- MoCu3 (Pmmm): GGA-PBEsol (remark: doubtful) DOS within ~0.2 eV of E_F 0.630 states/eV per atom
- CuSb3Ta2 (#115): MN12-L DOS within ~0.2 eV of E_F 0.543 states/eV per atom
- Nb2Pd (I4/mcm): optB86b-vdW DOS within ~0.2 eV of E_F 1.120 states/eV per atom
- HfAg5 (P4/mmm), -1% biaxial strain in the (001) plane: r²SCAN DOS within ~0.2 eV of E_F 0.503 states/eV per atom, total energy per atom referenced to zero strain 1.074 meV per atom, mean biaxial stress (tension positive) -1.016 GPa
- C2NbSiTa2 (#107): r²SCAN DOS within ~0.2 eV of E_F 0.205 states/eV per atom, direction-averaged ω_p 2.995 eV, ω_p (basal plane) 3.646 eV, Drude ħω_p (c-axis component) 0.560 eV, product of resistivity and electron mean free path, averaged over directions 29.78 10⁻¹⁶ Ω m², product of resistivity and electron mean free path in the ab plane 20.14 10⁻¹⁶ Ω m²
- B2MgNi2 (#139): r2SCAN+rVV10 DOS within ~0.2 eV of E_F 0.510 states/eV per atom
- As3CuGe2 (#44): DFT-LDA DOS within ~0.2 eV of E_F 0.106 states/eV per atom
- TiSTe (P-3m1): r2SCAN+rVV10 DOS within ~0.2 eV of E_F 0.459 states/eV per atom
- AuMoPtTa (#47), on the lattice of TaMoRhPt: MN12-SX DOS within ~0.2 eV of E_F 0.579 states/eV per atom, average Fermi velocity 6.048 10⁵ m/s
- AgLu2Mg (#225): HSE DOS within ~0.2 eV of E_F 0.566 states/eV per atom, average Fermi velocity 6.153 10⁵ m/s, modulus of rigidity (Hill average) 30.36 GPa, VRH Young's modulus 77.28 GPa, C11 80.52 GPa, C12 44.78 GPa
- Rh5Cd (P4/mmm), +1.2% uniaxial strain along [110]: optB86b-vdW DOS within ~0.2 eV of E_F 1.351 states/eV per atom
- MoReS3Te (#156), at 1.5 GPa: r2SCAN+D3(BJ)-ATM DOS within ~0.2 eV of E_F 0.382 states/eV per atom
- Zn5Si (P-62m): DFT-LDA DOS within ~0.2 eV of E_F 0.281 states/eV per atom
- Al3GeLa2 (#187), on the lattice of Sr2Al3Ge: GGA-PBEsol DOS within ~0.2 eV of E_F 0.489 states/eV per atom, direction-averaged ω_p 3.446 eV, ω_p (basal plane) 3.696 eV, Drude ħω_p (c-axis component) 2.884 eV, product of resistivity and electron mean free path, averaged over directions 20.91 10⁻¹⁶ Ω m², product of resistivity and electron mean free path in the ab plane 18.30 10⁻¹⁶ Ω m²
- Au2BiGe2Sb (#6), -1% uniaxial strain along [001]: HSE (remark: doubtful: it relaxed to a cell whose proportions differ from the given one's by over 8%) DOS within ~0.2 eV of E_F 0.398 states/eV per atom, total energy per atom referenced to zero strain 0.487 meV per atom, tension-positive uniaxial stress -0.508 GPa
- Ga2TeS (R3m): r2SCAN+D3(BJ)-ATM DOS within ~0.2 eV of E_F 0.225 states/eV per atom, average Fermi velocity 7.384 10⁵ m/s
- Ge2Si3Sn5 (#44), -1.6% biaxial strain in the (100) plane: SCAN DOS within ~0.2 eV of E_F 0.099 states/eV per atom
- Ba2IrO4 (#139), +1% biaxial strain in the (110) plane, other dimensions held: SG4 DOS within ~0.2 eV of E_F 0.539 states/eV per atom, total energy per atom referenced to zero strain 2.247 meV per atom, mean biaxial stress (tension positive) 2.613 GPa
- SrLuO4 (Cm): HSE (remark: doubtful: a missing or small moment may come from starting with too little spin, or none) DOS within ~0.2 eV of E_F 0.321 states/eV per atom
- iron monophosphide (#109): HSEsol DOS within ~0.2 eV of E_F 0.244 states/eV per atom, spin polarisation of the electronic states near the Fermi level -11.80 %, maximum spin magnetic moment on a single atom 1.857 Bohr magnetons; vs experiment: FeP (MnP-type orthorhombic, helimagnetic, Pnma): ordered moment = 0.46 μB (for Fe, neutron diffraction)
- PS2Sc (#15): HSE DOS within ~0.2 eV of E_F 0.337 states/eV per atom
- MgPt2 (#189): HSE DOS within ~0.2 eV of E_F 0.328 states/eV per atom
- GaNb2P (#166): GGA-PBEsol DOS within ~0.2 eV of E_F 0.578 states/eV per atom, average Fermi velocity 4.224 10⁵ m/s, modulus of rigidity (Hill average) 63.74 GPa, VRH Young's modulus 167.6 GPa, C11 243.8 GPa, C12 105.0 GPa
- CuMg2Sc (#99): r²SCAN DOS within ~0.2 eV of E_F 0.501 states/eV per atom, direction-averaged ω_p 5.580 eV, ω_p (basal plane) 5.657 eV, Drude ħω_p (c-axis component) 5.423 eV, product of resistivity and electron mean free path, averaged over directions 11.53 10⁻¹⁶ Ω m², product of resistivity and electron mean free path in the ab plane 11.44 10⁻¹⁶ Ω m²
- C4MoW3 (#38): r²SCAN DOS within ~0.2 eV of E_F 0.153 states/eV per atom
- N5Nb2Ta2Ti (#156): DFT-LDA DOS within ~0.2 eV of E_F 0.300 states/eV per atom
- AuCu3Hg4 (#123), on the lattice of AuCu3Zn4: r²SCAN DOS within ~0.2 eV of E_F 0.216 states/eV per atom
- Mg4ScSr (#216): WC DOS within ~0.2 eV of E_F 0.857 states/eV per atom, modulus of rigidity (Hill average) 20.78 GPa, VRH Young's modulus 52.35 GPa, C11 54.60 GPa, C12 27.23 GPa, C44 27.49 GPa
- HfNiPt2 (#123): GAM DOS within ~0.2 eV of E_F 0.183 states/eV per atom, average Fermi velocity 3.475 10⁵ m/s
- ZrSnSe4 (P2/m): r²SCAN DOS within ~0.2 eV of E_F 0.165 states/eV per atom
- MoSiZr (#189): GGA-PBEsol DOS within ~0.2 eV of E_F 1.076 states/eV per atom, modulus of rigidity (Hill average) 91.33 GPa, VRH Young's modulus 235.9 GPa, C11 309.0 GPa, C12 128.7 GPa, C13 143.0 GPa
- BaVN2 (P4/nmm): MS1 DOS within ~0.2 eV of E_F 0.635 states/eV per atom